Computed values

Compound  Space group  Case  experiment  Method  Remark  Result
Au2Se3  Fdd2  -  -  SevenNet-0 (machine-learned potential)  doubtful: it relaxed to a cell whose proportions differ from the given one's by over 8%  ΔE_f -0.04 eV per atom
Sn2Ge5Si  P3m1  -  -  r²SCAN  -  lattice constant a 4.134 Å; c-axis lattice parameter 13.71 Å; calculated density 5.145 g/cm3; nearest-neighbor distance averaged over all atoms 2.507 Å; shortest bond length from Si to its first coordination sphere 2.498 Å; longest center-to-vertex distance in the Si coordination polyhedron 2.612 Å
tetragonal In₂AsP  P4̄m2, #115  -  -  LDA  -  mean atomic volume 20.5 A^3/atom
hexagonal Ti₆SeS₅  P6̄m2, #187  (0001)-plane biaxial strain: +0.75%  -  GGA-PBEsol  -  lattice constant a 3.255 Å; c-axis lattice parameter 19.33 Å; calculated density 4.929 g/cm3; nearest-neighbor distance averaged over all atoms 2.464 Å; shortest bond length from Ti to its first coordination sphere 2.445 Å; longest center-to-vertex distance in the Ti coordination polyhedron 2.565 Å
orthorhombic PtNiGe₂  Pmc2₁, #26  (001)-plane biaxial strain: -0.8%  -  LAK  -  density of states within about 0.2 eV of the Fermi energy 0.261 states/eV per atom
orthorhombic HFeS₂  Cmcm, #63  -  -  WC  -  density of states within about 0.2 eV of the Fermi energy 0.623 states/eV per atom; near-E_F spin polarization -36.56 %; maximum spin magnetic moment on a single atom 0.595 Bohr magnetons
rhombohedral CdSnSeTe  R3m, #160  -  -  r²SCAN  doubtful: it includes the strain energy of another functional's geometry  ΔE_f -0.40 eV per atom
hexagonal V₂InC  P6₃/mmc, #194  uniaxial ε_[11̄00] = +3%, ε_⊥ = 0  -  GGA-PBEsol  -  density of states within about 0.2 eV of the Fermi energy 0.698 states/eV per atom; E_strain 11.19 meV atom⁻¹; σ_uniaxial (tensile > 0) 8.794 GPa
tetragonal MnFeCo₃Ni₃  P4̄m2, #115  at 12 GPa  -  LDA  -  density of states within about 0.2 eV of the Fermi energy 1.365 states/eV per atom; near-E_F spin polarization 24.31 %; maximum spin magnetic moment on a single atom 2.288 Bohr magnetons
NbW2Ga6  C222  on the lattice of NbW2Al6  -  GGA-PBEsol  -  nearest-neighbor distance averaged over all atoms 2.641 Å; Ga-site bond length averaged over the 10 nearest neighbours 2.759 Å
LaO  Fm-3m  on the lattice of CeO  -  GGA-PBEsol  -  nearest-neighbor distance averaged over all atoms 2.457 Å; La-site bond length averaged over the 6 nearest neighbours 2.457 Å
rhombohedral Cd₅Se₂Te₃  R3m, #160  +1.12% [11̄00]/[112̄0] shear strain  -  bond-order (force field)  -  E_strain 0.229 meV atom⁻¹; τ 0.220 GPa
HfZr2SiO8  C2/m  -1% uniaxial strain along [100]  -  MS2  -  orientationally averaged effective hole mass (harmonic average) 2.483 mₑ; E_strain 0.586 meV atom⁻¹; σ_uniaxial (tensile > 0) -1.458 GPa
trigonal InBN₂  P3m1, #156  -  -  GGA-PBEsol  -  theoretical E_g 0.00 eV
orthorhombic HfGeSi₂O₈  Pmmm, #47  +2.4% uniaxial strain parallel to [100]  -  GGA-PBE  -  electron band mass 0.37 mₑ
palladosilicide (Pd₂Si)  -  -  -  LAK  -  density of states within about 0.2 eV of the Fermi energy 0.217 states/eV per atom
cubic GeTe  Fm3̄m, #225  -  GeTe (R3m): formation enthalpy = -49.5 kJ/mol, or -0.2565 eV/atom (powder, 298 K)  rev-vdW-DF2  -  ΔE_f -0.13 eV per atom
tetragonal BaSrPb₂O₆  P4/mmm, #123  -  -  MACE-MPA-0 (machine-learned potential)  -  ΔE_f -1.80 eV per atom
monoclinic MnCoGeSi  P2₁, #4  -  -  MACE-MPA-0 (machine-learned potential)  -  mean atomic volume 11.9 A^3/atom
monoclinic La₂ScLuO₆  Pm, #6  +1% uniaxial strain parallel to [001]  -  GGA-PBE  -  theoretical minimum direct energy gap 3.763 eV
monoclinic AlTaO₄  C2/m, #12  +4.5% uniaxial strain parallel to [010]  unstrained AlTaO4 (C2/m): volume = 11.73 Å³/atom (diffraction)  PET-MAD-S 1.6 (machine-learned potential)  -  mean atomic volume 12.0 A^3/atom
trigonal Ni₂NBr  P3m1, #156  at 10 GPa  -  GGA-PBEsol  -  density of states within about 0.2 eV of the Fermi energy 0.941 states/eV per atom
AlBNAs  P-6m2  -  -  PBE+D3(BJ)  -  electron band mass 0.24 mₑ
rhombohedral SnCdSSe  R3m, #160  -  -  rSCAN  doubtful: it includes the strain energy of another functional's geometry  ΔE_f -0.52 eV per atom
hexagonal WMoP₂Br₂  P6̄m2, #187  at 1 GPa  -  vdW-DF-cx  -  mean atomic volume 18.1 A^3/atom
tetragonal PbBiGaTe₄  I4̄m2, #119  -  -  MACE-MPA-0 (machine-learned potential)  without LO-TO splitting  highest-frequency Γ mode without LO–TO splitting 167 1/cm
tetragonal NaMgAs  P4/nmm, #129  (001)-plane biaxial strain: +2.4%  -  SevenNet-0+D3(BJ) (machine-learned potential)  -  E_strain 4.536 meV atom⁻¹; average in-plane stress (tensile positive) 1.338 GPa
Cu2GaAlO4  P-3m1  +1% uniaxial strain along [11-20], other dimensions held  -  LDA  -  electron band mass 0.54 mₑ
tetragonal Sr₂ZrPbO₆  P4mm, #99  -  -  SevenNet-0 (machine-learned potential)  -  compression modulus 104 GPa
SnGeSi4  P-1  -1.5% uniaxial strain along [010]  -  GFN1-xTB (tight binding)  -  E_strain 1.777 meV atom⁻¹; σ_uniaxial (tensile > 0) -1.583 GPa
MgMnO₃ ilmenite  -  -  ordered moment = 2.527 μB (for Mn, 3 K, powder neutron diffraction)  PBEsol+U  -  maximum spin magnetic moment on a single atom 2.829 Bohr magnetons
In3AsSb2  P3m1  +1.5% biaxial strain in the (0001) plane, other dimensions held  -  GGA-PBEsol  -  nearest-neighbor distance averaged over all atoms 2.754 Å; shortest bond length from In to its first coordination sphere 2.655 Å; longest center-to-vertex distance in the In coordination polyhedron 2.847 Å